crystal & space group & case & experimental value & functional & remark & atomic volume [Å³/atom] \\
\hline
arsenic pentachloride & C2/m & at a pressure of 0.5 GPa & - & rev-vdW-DF2 & - & 25.5 \\
ScAgCu2F8 & I-4 & - & - & r2SCAN+D3(BJ)-ATM & - & 12.1 \\
Au2CdGeSe3Te & Cm & - & - & DFT (r2SCAN) & - & 27.2 \\
silver indium telluride & I-42d & - & volume 33.02 Å³/atom (diffraction) & MACE-MPA-0 (machine-learned potential) & - & 35.1 \\
Ca5Mg & C2/m & - & - & r2SCAN+SOC & - & 39.3 \\
CaLa2Nb2O9 & I4/mmm & - & - & MACE-MPA-0 (machine-learned potential) & - & 14.4 \\
cubic TiS2 & Fd-3m & +2% biaxial strain in the (110) plane & unstrained TiS2 (C2/m): volume 39.12 Å³/atom (diffraction) & GFN1-xTB (tight binding) & - & 19.3 \\
MnFe2Al4 & R-3m & - & - & DFT (PBEsol) & - & 13.2 \\
Ca10SeSTe8 & C222 & - & - & PET-OMat-S (machine-learned potential) & doubtful: it relaxed to a cell whose proportions differ from the given one's by over 8% & 39.3 \\
Ba2YZrO6 & C2/m & at a pressure of 10 GPa & - & DFT (PBEsol) & - & 14.5 \\
Li2PbSnS2Se2 & P2 & -1.5% biaxial strain in the (001) plane & - & hybrid DFT (HSE06) & - & 23.8 \\
In4Ga2N3As3 & P3m1 & +1.5% biaxial strain in the (0001) plane & - & PET-OMat-S (machine-learned potential) & - & 21.0 \\